Simulation summary

Fe10CoPd in C2/m | HSE | density of states within about 0.4 eV of the Fermi energy 0.357 states/eV per atom | near-EF spin polarization -41.96 % | largest atomic spin magnetic moment 3.187 Bohr magnetons
monoclinic aluminum orthoniobate in C2/m | evGW0@PBEsol | calculated Eg^dir 6.473 eV
KCaClBr2 in Cmcm | LDA | electron effective mass m* 0.69 m_0
SrCrO2 in P4/mmm, (100)-plane biaxial strain: +1% | optPBE-vdW | calculated VBM–CBM gap 0.00 eV
Mg3HgZn2S6 in P1, P1 configuration, 47% heteroatomic pairs | GGA-PBEsol | E_f -1.00 eV per atom
Ru2B3 in P6_3/mmc, (11-20) plane strained biaxially by +2%, remaining dimensions unchanged | r²SCAN | mean distance to the closest neighbouring atom 2.076 Å | shortest Ru–neighbor distance in the first coordination shell 2.210 Å | d_max from Ru to its first coordination shell 2.233 Å
V2Ni7 in C2/m | SevenNet-l3i5 (machine-learned potential) | volume 11.2 Å³/atom
In2Al2PAs3 in Cmm2, (001) plane strained biaxially by +3%, remaining dimensions unchanged | mBEEF | elastic strain energy 21.58 meV per atom | average in-plane stress (tensile positive) 4.229 GPa
OsF6 in R-3 | vdW-DF2 | magnetic moment 0.29 μ_B/atom
InWN3 in Pmc2_1, constrained to the YWN3 lattice | HSE06+BSE | median optical transition energy E_med 4.414 eV
Ga2Al4P3Sb3 in P-4m2, -2.4% biaxial strain in the (001) plane | PBEsol+D3 | hole effective mass mh* harmonically averaged over directions 0.191 m_0
Li2MnTeO6 in R3, spin spiral, turn angle 120° | GGA-PBEsol | mean distance to the closest neighbouring atom 1.906 Å
FePdCu2 in I-4m2, ++− spin pattern | r²SCAN | density of states within about 0.4 eV of the Fermi energy 0.612 states/eV per atom | near-EF spin polarization -16.36 % | largest atomic spin magnetic moment 3.323 Bohr magnetons | total energy with respect to the ferromagnetically initialised state 52.44 meV per Fe atom
Ge2Sb2Se5 in P3m1 | LDA | density of states within about 0.4 eV of the Fermi energy 0.339 states/eV per atom
Ti3Cr2C2N3 in I4mm | LDA | density of states within about 0.2 eV of the Fermi energy 0.515 states/eV per atom | near-EF spin polarization 8.12 % | largest atomic spin magnetic moment 2.146 Bohr magnetons
GeHfO3 in Pm-3m | r²SCAN | volume 13.4 Å³/atom
NbCo3Ni2 in P4/mmm | GGA-PBEsol | min. optical phonon freq. at Γ (imag. as negative) 103.8 cm⁻¹
hcp elemental ruthenium, (0001)-plane biaxial strain: -1.6% | SCAN | calculated VBM–CBM gap 0.00 eV; vs experimental value: unstrained Ru (hexagonal, P63/mmc): band gap 0 eV (a metal, no gap)
scheelite-type BaMoO4 in I41/a, +3% uniaxial strain along [100] | GGA-PBEsol | calculated VBM–CBM gap 3.96 eV; vs experimental value: unstrained BaMoO4 (scheelite, I41/a): optical gap 4.3 eV (powder, solid-state synthesis at 900 C, crystallite size 154 nm, UV-Vis absorption)
SrMoS4 in I4_1/amd | GLLB-SC | electron effective mass m* 0.72 m_0
Sr4Zn3Ga in Pmm2 | PET-MAD-S 1.6 (machine-learned potential) | E_f -0.28 eV per atom
SiO2 (silicon(IV) oxide) in P2_12_12_1, (001)-plane biaxial strain: +1% | HSE | calculated Eg^dir 7.359 eV; vs experimental value: unstrained SiO2 (P42/mnm): optical gap 8.75 eV (single crystal, 290 K, optical absorption threshold)
Al3B3P4As2 in P3m1 | HSE | elastic constant C13 50.73 GPa | elastic constant C33 275.9 GPa | elastic constant C44 59.75 GPa | Poisson's ratio from the Hill-averaged bulk and shear moduli 0.225 | Vickers hardness predicted by an empirical model 10.87 GPa | longitudinal acoustic velocity (polycrystalline average) 7.934 km s⁻¹
Mg2GePbP4 in I-4 | HSE | calculated Eg^dir 1.746 eV
TiWSe4 in P2/m | r2SCAN+rVV10 | density of states within about 0.2 eV of the Fermi energy 0.527 states/eV per atom | Voigt–Reuss–Hill shear modulus 29.29 GPa | Hill-averaged Young's modulus 71.53 GPa | Poisson's ratio from the Hill-averaged bulk and shear moduli 0.221
ilmenite-type ZnSnO3 in R-3, -2% uniaxial strain along [0001] | r²SCAN | hole effective mass mh* harmonically averaged over directions 2.884 m_0 | elastic strain energy 2.838 meV per atom | uniaxial stress (+ tensile, − compressive) -3.745 GPa
TlInB2O6 in R-3, (11-20)-plane biaxial strain: -3% | LDA | hole effective mass mh* harmonically averaged over directions 1.236 m_0 | elastic strain energy 14.89 meV per atom | average in-plane stress (tensile positive) -7.610 GPa
CuBS2 in P2_1 | HSE | volume 16.2 Å³/atom
InGa2Al3P6 in P3m1 | HSE | E_f -0.56 eV per atom
YSc3Sb3Te in Immm, Immm configuration, 50% heteroatomic pairs | PET-OMat-S (machine-learned potential) | S-wave velocity of the polycrystalline material 2.418 km s⁻¹ | θD from elastic constants 268.0 K
TlCrIO6 in C2, spins parallel | GGA-PBEsol | lattice parameter along the a axis 5.173 Å | lattice constant b 8.713 Å | unit cell dimension c 6.079 Å | calculated density 5.811 g cm⁻³ | mean distance to the closest neighbouring atom 1.975 Å
Ge7STe6 in R-3m | PET-OMAD-S (machine-learned potential) | bulk modulus K 54 GPa